DFT results

[DFT-HSE06] Li2Se (Pnma, no. 62): formation energy = -1.34 eV per atom; vs experimental value: Li2Se (Fm-3m): formation enthalpy = -425.8 kJ/mol (electrochemistry and calorimetry)
[r2SCAN+U] SrTa2O6 (P4/mmm): formation energy = -3.37 eV per atom
[DFT-r2SCAN] Mg2NCl (P3m1, no. 156): volume = 14.8 Å³ per atom
[DFT-HSE06] LiLaTi2O6 (R3, no. 146): computed least direct gap = 5.41 eV
[r2SCAN+U] AcBiFe2O6 (Imm2, no. 44): largest atomic moment = 3.87 μB, magnetisation = 0.00 T, lead of parallel spins over the best other order = -252 meV per magnetic atom
[r2SCAN+rVV10] Cs3CoCl5 (I4/mcm, no. 140) (remark: the magnetic order is undecided): magnetic moment = 0.33 μB per atom
[r2SCAN+rVV10] PdAu2Cl4 (P-1): volume = 23.2 Å³ per atom
[r2SCAN+rVV10] VNBr2 (Pmmn, no. 59): formation energy = -0.99 eV per atom
[r2SCAN+rVV10] KNbB2O6 (P1, no. 1): volume = 13.6 Å³ per atom
[DFT-r2SCAN] ZnTiB2O6 (C2/c, no. 15): formation energy = -2.55 eV per atom
[r2SCAN+U] Ca3Y2Mn4O11 (P1, no. 1): magnetic moment = 0.00 μB per atom
[DFT-PBE] Ce3NbP5 (P6_3/mcm, no. 193): density = 6.32 g/cm³, energy above competing phases = 25 meV/atom, cohesive energy = 5.40 eV/atom, states at Fermi level = 1.39 per eV per atom